Crystal, Space group, Case, experiment, Method, Remark, Result
211 MAX phase Nb₂AlC, -, -, -, DFT-LDA, doubtful: it includes the strain energy of another functional's geometry, formation energy from the elements -0.59 eV atom⁻¹
Ca₃ZnO₄, "Imm2, no. 44", -, -, rigid-ion Morse (force field), doubtful: it relaxed to a cell whose proportions differ from the given one's by over 8%, volume per atom 15.3 A^3/atom
WTe₂ (tungsten ditelluride), -, 2D form, -, revPBE, -, "calculated direct gap E_g,dir 1.024 eV"
Al₃NPAs, "P3m1, no. 156", -, -, DFT (PBEsol), -, bulk modulus B 94 GPa
WMoSe4, P-3m1, -, "WMoSe4 (alloy, P63/mmc): smallest direct gap 1.56 eV (optical absorption at room temperature)", r2SCAN+rVV10, -, "calculated direct gap E_g,dir 1.424 eV"
BaPb₃, "R3̄m, no. 166", strained +0.75% in shear between [0001] and [112̄0], -, DFT (PBE), -, density of states within about 0.4 eV of the Fermi energy 0.538 states/eV per atom; energy relative to the unstrained structure 0.106 meV atom⁻¹; tangential stress 0.126 GPa
In2V2O3S3, C2, +1.6% biaxial strain in the (001) plane, -, CHGNet 0.3.0 (machine-learned potential), -, energy relative to the unstrained structure 2.023 meV atom⁻¹; mean in-plane stress σ_∥ (positive = tensile) 1.137 GPa
NaMgBO₃, "C2/c, no. 15", uniaxial strain ε = -1% along [100], "unstrained NaMgBO3 (C2/c): volume 10.02 Å³/atom (295 K, diffraction)", DFT (PBEsol), -, volume per atom 10.0 A^3/atom
SrZn₂P₂, "P3̄m1, no. 164", strained +3% in shear between [112̄0] and [0001], "unstrained SrZn2P2 (P-3m1): smallest direct gap 1.89 eV (powder, diffuse reflectance)", DFT (PBEsol), -, "calculated direct gap E_g,dir 0.875 eV"
Ti₂Cr₂FeSb₂, "I4/m, no. 87", -, -, DFT (PBE), -, formation energy from the elements -0.14 eV atom⁻¹
Ir2Pd, I4/mmm, -0.8% biaxial strain in the (001) plane, -, DFT (PBEsol), -, a-axis lattice constant 2.699 angstrom; lattice constant c 11.65 angstrom; ρ_calc 19.21 g/cm3; ⟨d_NN⟩ 2.659 angstrom; smallest first-neighbour distance of palladium 2.699 angstrom; longest Pd–X distance (X = first-shell neighbor) 2.765 angstrom
Heusler ScCu₂In, -, -, -, r2SCAN meta-GGA, -, density of states within about 0.2 eV of the Fermi energy 0.355 states/eV per atom; average electron speed at the Fermi level 6.433 10⁵ m/s